DFT-PBEsol gives Fe2PtCo [I4/mmm, #139] a bare c-axis plasma frequency ωp,c of 5.326 eV, an orientation-averaged ρλ product of 6.603 10⁻¹⁶ Ω m², a basal-plane resistivity scaling figure of merit (ρ0λ) of 5.828 10⁻¹⁶ Ω m² and a ρλ product along [001] of 8.994 10⁻¹⁶ Ω m².

DFT-PBEsol gives GdYO3 [P3m1, #156] an average volume per atom of 13.6 Å^3/atom.

DFT (LDA) gives H2CdTiO4 [Pm] an average volume per atom of 9.1 Å^3/atom.

SevenNet-0 (machine-learned potential) gives Sr2HfTiO6 [P4/mmm] a formation enthalpy of -3.28 eV/atom.

DFT-PBE gives NbNiSi2 [I-4m2, #119] a DOS near EF (about ±0.2 eV) of 0.408 states/eV per atom and an average band velocity magnitude at EF of 4.176 10⁵ m/s.

MACE-MPA-0+D3(BJ) (machine-learned potential) predicts that Bi2O2Se [I4/mmm] (+4.5% uniaxial strain along [001]) has a frequency of the lowest Γ-point optical mode (negative values denote imaginary frequencies) of 50.98 cm^-1.

PET-OMAD-S+D3(BJ) (machine-learned potential) predicts that Al4P3As [Amm2, #38] (-1.2% axial strain in the [010] direction) has an energy relative to the unstrained structure of 1.112 meV/atom and a uniaxial normal stress (compression negative) of -1.390 GPa.

DFT-PBEsol gives Au [Im-3m] a density of 19.20 g/cc, a nearest-neighbor distance averaged over all atoms of 2.808 Å, a lattice constant a of 3.242 Å and a ⟨d⟩ from the Au site to its 8 NNs of 2.808 Å. In experiments on Au (native gold, Fm-3m), the density is 19.3 g/cm³.

rev-vdW-DF2 gives ZnGeO2 [P4mm, #99] a formation enthalpy of -1.14 eV/atom.

DFT (r2SCAN) predicts that CuNbO3 [R-3c, #167] (under biaxial strain of +2% in the (0001) plane) has a calculated band gap of 0.38 eV. Experiment gives unstrained CuNbO3 (C2/m) a band gap of 2.0 eV.

DFT-PBEsol predicts that vacancy-ordered double perovskite cesium tin(IV) chloride (under biaxial strain of -3% in the (001) plane) has a calculated band gap of 2.39 eV. Experiment gives unstrained Cs2SnCl6 (Fm-3m) an optical gap of 4.66 eV (diffuse reflectance).

DFT-PBE predicts that InGa2AlSb4 [R3m, #160] has a formation enthalpy of -0.13 eV/atom.

MACE-MPA-0 (machine-learned potential) gives Ni3Cu3Sn2 [R-3m] a C11 of 221.1 GPa, a C12 of 109.2 GPa, a C13 of 80.35 GPa, a C33 of 230.3 GPa and a C44 of 23.47 GPa.

DFT-PBE gives Cd2SnO4 (cadmium orthostannate) [Pbam, #55] a formation enthalpy of -1.32 eV/atom.

DFT (LDA) gives AgMg2GaSe4 [Pmn21] (+3.6% biaxial strain in the (010) plane, other dimensions held) an energy relative to the unstrained structure of 23.75 meV/atom and a ⟨σ∥⟩ (tension positive) of 3.896 GPa.

HSE06@PBE predicts that a two-dimensional crystal of HfZrSe4 (in-plane strain: +1.6%, biaxial) has an E_vac − E_CBM of 4.60 eV.

GLLB-SC predicts that zinc blende boron phosphide [F-43m, #216] has an electron effective mass m* of 0.32 m0. As measured, it has an electron mass of 0.67 m_e (zincblende, 300 K).

DFT-PBE predicts that SnGe [I-4m2, #119] (under biaxial strain of +0.5% in the (110) plane) has an out-of-plane strain normal to (110) of -0.314 %.

optB88-vdW gives W3MoSe4Te4 [Cm, #8] a directionally averaged hole effective mass (harmonic mean) of 1.177 m0.

PBE0@PBE predicts that a two-dimensional crystal of PbSeO3 (lead selenite) (in-plane strain: -0.75%, biaxial) has a VBM depth below vacuum of 7.18 eV.

DFT-PBEsol predicts that CaMn2P2 [P-3m1, #164] has a DOS near EF (about ±0.2 eV) of 0.664 states/eV per atom, a spin polarization P close to the Fermi level of 13.76 % and a largest atomic spin magnetic moment of 1.726 μB.

PBEsol+D3(BJ) gives SnSiO4 [Cmmm, #65] ((001) biaxial strain, ε∥ = +2%, ε⊥ = 0) an electron effective mass m* of 0.25 m0.

DFT-PBE predicts that TaSbO5 [I4mm, #107] (remark: doubtful) has a directionally averaged hole effective mass (harmonic mean) of 1.498 m0.

DFT-PBEsol gives YSc2Al3N6 [C2/m, #12] a calculated band gap of 0.60 eV.

PET-OMat-S (machine-learned potential) predicts that Zn2SSe [P-4m2, #115] (under biaxial strain of +0.75% in the (110) plane) has an energy relative to the unstrained structure of 0.618 meV/atom and a ⟨σ∥⟩ (tension positive) of 0.601 GPa.

PET-OMat-S (machine-learned potential) predicts that Ga2AlAs3 [R3] has a frequency of the lowest Γ-point optical mode (negative values denote imaginary frequencies) of 58.67 cm^-1.

rev-vdW-DF2 predicts that SnGe3S2Se2 [Pm, #6] (+1.2% axial strain in the [010] direction) has a directionally averaged hole effective mass (harmonic mean) of 0.476 m0, an energy relative to the unstrained structure of 0.540 meV/atom and a uniaxial normal stress (compression negative) of 0.647 GPa.

DFT-PBE gives HfZrNbN3 [Imm2, #44] (-1% axial strain in the [100] direction) an average volume per atom of 11.5 Å^3/atom.

HSE06@PBE predicts that SiGe [Imm2] (-2.25% biaxial strain in the (100) plane) has a calculated min. direct gap of 1.475 eV.

DFT-PBEsol predicts that KLiTa2O6 [R3, #146] (under biaxial strain of +1.5% in the (0001) plane) (remark: doubtful) has a longest O–neighbour distance in the first coordination sphere of 2.090 Å.

DFT-PBE predicts that a sheet of ZrSe2 (+3% uniaxial strain in its plane, at right angles to a shortest lattice vector) has a VBM depth below vacuum of 5.52 eV.

DFT-PBE gives cubic KTO an electron effective mass m* of 0.40 m0. When it is measured, the electron mass is 0.69 m_e (perovskite).